Compound & Symmetry & Theory & Average volume per atom [Å³ per atom] & observed \\
\hline
Ba3SnS4 & R3m & r2SCAN+rVV10 & 31.4 & - \\
Pb3Ti2O7 & Imm2 & r2SCAN+rVV10 & 13.8 & - \\
SrCl2 & Pnma & r2SCAN+rVV10 & 29.4 & SrCl2 (Fm-3m): volume 28.23 Å³/atom (diffraction) \\
K2Ti(OH)6 & R-3, No. 148 & DFT (r2SCAN) & 9.8 & - \\
NbGe2 & Fddd, No. 70 & DFT (r2SCAN) & 16.3 & - \\
Ba2InSbSe5 & Cmc21 & r2SCAN+rVV10 & 29.9 & volume 29.56 Å³/atom (153 K, diffraction) \\
CaLaN2H & R3m, No. 160 & r2SCAN+rVV10 & 14.1 & - \\
Zn2SeCl2 & P-4m2, No. 115 & r2SCAN+rVV10 & 23.1 & - \\
La2ThPb & P4/mmm, No. 123 & DFT-PBEsol & 30.3 & - \\
Sr4SbBr5 & Immm & r2SCAN+rVV10 & 35.7 & - \\
OsSiTe & P2/m, No. 10 & DFT (r2SCAN) & 19.2 & - \\
CsHgAs & Cmcm, No. 63 & r2SCAN+rVV10 & 37.8 & - \\
KNaTeS2 & Cmc21, No. 36 & r2SCAN+rVV10 & 26.0 & - \\
Th2AsS & R-3m, No. 166 & DFT (r2SCAN) & 25.3 & - \\
RbBaLaTi3O9 & Cm, No. 8 & DFT (r2SCAN) & 12.6 & - \\
AuAlGeSe4 & I-4 & DFT (r2SCAN) & 25.4 & - \\
Li5CuI3Br3 & P31m, No. 157 & r2SCAN+D4 & 27.7 & - \\
YMgAl & P-62m, No. 189 & DFT (r2SCAN) & 23.7 & - \\
AlB2-type USi2 & - & DFT (r2SCAN) & 18.4 & volume 20.08 Å³/atom (diffraction) \\
Mg9Se8I2 & P-3m1, No. 164 & r2SCAN+rVV10 & 22.3 & - \\
SrIn3 & I4/mcm, No. 140 & r2SCAN+rVV10 & 27.7 & - \\
K2SeBr2Cl4 & I4/m, No. 87 & r2SCAN+rVV10 & 27.6 & - \\
PbBi2Si2O8 & R-3m, No. 166 & r2SCAN+rVV10 & 12.5 & - \\
AlCrO3 & R3c & DFT (r2SCAN) & 9.1 & - \\